Calculated properties

Al₃PtTiTa in #187 by EAM (force field) (remark: doubtful: it relaxed to a cell whose proportions differ from the given one's by over 8%) → volume per atom 16.7 Å³ per atom
SnCd₂Se₃S in #9 by HSE06 hybrid DFT → volume per atom 29.2 Å³ per atom
HgMg2S2Te in P3m1 by vdW-DF3-opt1 → volume per atom 26.6 Å³ per atom
Ag₂MgGeTe₄ in #1 by PET-OMAD-S (machine-learned potential) → volume per atom 31.2 Å³ per atom
TiSHCl in #160 by r²SCAN+D3(BJ) → volume per atom 14.5 Å³ per atom
Co₂Ti₃Si₃ in #63, -2.4% uniaxial strain parallel to [010] by PET-OMat-S (machine-learned potential) → volume per atom 13.5 Å³ per atom
C₇H₇BrN₂S in #2, at p = 2 GPa by rVV10 → volume per atom 10.4 Å³ per atom [measured: C7H7BrN2S (P-1) at ambient pressure: volume 11.90 Å³/atom (100 K, diffraction)]
TeO2H2 in P4/mmm by rev-vdW-DF2 (remark: doubtful: two programs disagree under rev-vdW-DF2) → volume per atom 22.9 Å³ per atom
BiSnAg in #8 by PET-OMat-S (machine-learned potential) → volume per atom 28.1 Å³ per atom
SnCdPb₂S₄ in #99 by PET-OMat-S (machine-learned potential) → volume per atom 25.3 Å³ per atom
AlRh₄Ti₅ in #123 by PET-OMat-S (machine-learned potential) → volume per atom 15.3 Å³ per atom
Al₂CuIr in #67, -0.8% uniaxial strain parallel to [010] by r2SCAN meta-GGA → volume per atom 13.2 Å³ per atom